{"compound": "KAgSc2Se4", "space_group": "Imma, no. 74", "method": "r²SCAN", "formation energy [eV/atom]": -1.5}
{"compound": "Fe2O3 (ferric oxide)", "space_group": "C2, no. 5", "method": "PBE", "volume [Å³/atom]": 11, "measured": "Fe2O3 (R-3c): volume = 10.06 Å³/atom (diffraction)"}
{"compound": "NbTe2 (niobium ditelluride)", "space_group": "P-3m1, no. 164", "method": "r2SCAN+D4", "magnetic moment [μB/atom]": 0.0}
{"compound": "CeSbSe", "space_group": "P4/nmm", "method": "r²SCAN", "density [g/cm³]": 6.87}
{"compound": "NbHS2", "space_group": "P6_3/mmc, no. 194", "method": "r2SCAN+rVV10", "calculated band gap [eV]": 1.9}
{"compound": "LiCuGa2Se4", "space_group": "I-4, no. 82", "method": "HSE06", "calculated least direct gap [eV]": 2.11}
{"compound": "CoS3", "space_group": "Pnnm", "method": "r2SCAN+rVV10", "formation energy [eV/atom]": -0.4}
{"compound": "Al3CrO6", "space_group": "R-3, no. 148", "method": "PBE", "formation energy [eV/atom]": -2.7}
{"compound": "La2PtSi3", "space_group": "P6/mmm", "method": "r²SCAN", "formation energy [eV/atom]": -1.1}
{"compound": "Ca2InF7", "space_group": "Aem2, no. 39", "method": "r²SCAN", "density [g/cm³]": 4.44, "energy above competing phases [meV/atom]": 12, "cohesive energy [eV/atom]": 4.93}
{"compound": "WO2 (tungsten dioxide)", "space_group": "P4_2/mnm, no. 136", "method": "r2SCAN+U", "density [g/cm³]": 10.23, "states at Fermi level [per eV per atom]": 0.051, "measured": "WO2 (MoO2 type, monoclinic, P21/c): density = 10.82 g/cm³ (X-ray)"}
{"compound": "InSiSe3", "space_group": "P-31m, no. 162", "method": "r2SCAN+rVV10", "volume [Å³/atom]": 25}